{"formula": "AlGa2InSb4", "sg": "Amm2, No. 38", "case": "-2% biaxial strain in the (100) plane", "xc": "DFT-LDA", "remark": "doubtful: the gap is so narrow that the bands may be crossed or inverted", "calculated band gap E_g [eV]": 0.10}
{"formula": "AlInBP3", "sg": "Cm, No. 8", "case": "-1.2% uniaxial strain along [010]", "xc": "DD-PBE0", "calculated band gap E_g [eV]": 1.03}
{"formula": "SnAg5Sb", "sg": "P4/mmm, No. 123", "xc": "HSE", "calculated band gap E_g [eV]": 0.00}
{"formula": "Ga3BN4", "sg": "P6_3mc, No. 186", "xc": "r²SCAN", "calculated band gap E_g [eV]": 2.87}
{"formula": "Mg3Ba", "sg": "Pmmm, No. 47", "xc": "GGA-PBEsol", "calculated band gap E_g [eV]": 0.00}
{"formula": "La2Ta3NbRu6", "sg": "I4mm", "xc": "HSE03", "calculated band gap E_g [eV]": 0.00}
{"formula": "ZnRhSr", "sg": "Imma, No. 74", "xc": "HISS+SOC", "calculated band gap E_g [eV]": 0.00}
{"formula": "Ca4AsSeSCl", "sg": "I-4m2", "xc": "HSE", "calculated band gap E_g [eV]": 2.25}
{"formula": "rhombohedral TaBiBa2O6", "case": "at 5 GPa", "xc": "DSH", "calculated band gap E_g [eV]": 4.20, "expt.": "TaBiBa2O6 (R-3): band gap 3.2 eV (film, 40 nm, optical absorption)"}
{"formula": "Sc2NO", "sg": "C2/m, No. 12", "xc": "HSE", "calculated band gap E_g [eV]": 0.00}
{"formula": "SiSe2", "sg": "C2221", "xc": "HSE", "calculated band gap E_g [eV]": 2.88, "expt.": "SiSe2 (phase not stated): band gap 2.4 eV"}
{"formula": "Al2InZnSr", "sg": "Imm2, No. 44", "xc": "WC", "calculated band gap E_g [eV]": 0.00}
{"formula": "KHO", "sg": "P2_1, No. 4", "xc": "r²SCAN+D3(BJ)", "calculated band gap E_g [eV]": 4.56}
{"formula": "Zn3Ni2Y", "sg": "P6/mmm, No. 191", "xc": "PBEsol+DMFT", "calculated band gap E_g [eV]": 0.00}
{"formula": "ZrFeRhGa", "sg": "F-43m", "case": "-0.75% biaxial strain in the (001) plane", "xc": "HSE", "remark": "doubtful", "calculated band gap E_g [eV]": 0.81}
{"formula": "MnBeZn2O4", "sg": "I-42m", "case": "on the lattice of MgBeZn2O4", "xc": "GW (G0W0@r²SCAN)", "calculated band gap E_g [eV]": 2.16}